Simulation summary

Crystal, Symmetry, Case, measured, Method, Remark, Volume [Å³ per atom]
AgCuCdSnSe4, "I-4, #82", -, -, r²SCAN, -, 26.2
PdAuIn2, "P-3m1, #164", +3% biaxial strain parallel to (0001), -, r²SCAN, -, 22.1
Cs2Zn2SnTe4, "C2/m, #12", -, -, r2SCAN+SOC, -, 36.5
KNi2Se2, "I4/mmm, #139", at 8 GPa, KNi2Se2 (I4/mmm) at ambient pressure: volume 20.49 Å³/atom (diffraction), GGA-PBEsol, -, 16.9
Ta3In, "P4/mmm, #123", -1.2% biaxial strain parallel to (100), -, r²SCAN, -, 18.5
Ca2MgO3, P-3m1, -, -, SG4, -, 12.2
HfNbCSn, "P63mc, #186", -, -, MACE-MPA-0 (machine-learned potential), -, 16.8
Y4TeSe3At4, "Cm, #8", -, -, rVV10, -, 36.3
antiperovskite Mn4N, "Pm-3m, #221", at 3 GPa, Mn4N (Pm-3m) at ambient pressure: volume 11.57 Å³/atom (diffraction), mBEEF, -, 12.3
NaCaCdAs, "F-43m, #216", -, -, SCAN+rVV10, -, 23.7
NiO2F2, "P-1, #2", +2.4% axial strain in the [010] direction, -, r2SCAN+rVV10, -, 10.9
Ti3Se4Te2, "P3m1, #156", -, -, r2SCAN+D3(BJ), -, 23.6
Bi2O2Se, Immm, -, Bi2O2Se (I4/mmm): volume 18.49 Å³/atom (diffraction), r2SCAN+D4, -, 22.4
BiAsSe, C2/m, at 2 GPa, -, r2SCAN+D3(BJ), -, 26.3
Na2H2Cl3F, "Pm, #6", -, -, r2SCAN+D3(BJ)-ATM, -, 18.4
Ti3TaC2As2, "P3m1, #156", -, -, PET-OMat-S (machine-learned potential), -, 13.6
CsK2Rb2F5, "C2/m, #12", -1% axial strain in the [001] direction, -, r²SCAN, -, 21.8
Sn8GeSi, "I-4, #82", -, -, GFN1-xTB (tight binding), -, 31.4
LiBaBi, P-6m2, -, -, AM05, -, 33.0
Zn2Ge2P3Sb, C2, -, -, GGA-PBEsol, -, 21.5
Ta2NbRu, "P4/mmm, #123", -0.75% biaxial strain parallel to (100), -, DFT-LDA, -, 15.9
Zr2GaN, R-3m, -, -, r2SCAN+rVV10, -, 15.9
W2S5O, C2/m, -, -, r²SCAN, -, 27.0
CH4, I-43m, at 2 GPa, -, PET-OMat-S+D3(BJ) (machine-learned potential), -, 7.4
CsCd4Bi3, "P4/mmm, #123", -, -, DFT-LDA, doubtful: it relaxed to a cell whose proportions differ from the given one's by over 8%, 31.2
KLiTe, "P-6m2, #187", -, KLiTe (P4/nmm): volume 30.12 Å³/atom (diffraction), r2SCAN+D3(BJ), -, 31.0
YZrP2, R-3m, -, -, r²SCAN, -, 20.4
Cs2PtCl2Br2, "Pmm2, #25", -, -, vdW-DF3-opt2, -, 37.5
gamma''-NbNi3, I4/mmm, -, volume 12.14 Å³/atom (diffraction), vdW-DF-cx, -, 12.1
Sn2STe3, "Cm, #8", -, -, rVV10, -, 34.8
Sr6Bi3IBr2, "C2/m, #12", +1.5% biaxial strain parallel to (001), -, GGA-PBEsol, -, 37.8
Mg2CdZnTe4, "Amm2, #38", -, -, PET-OMAD-S (machine-learned potential), -, 32.2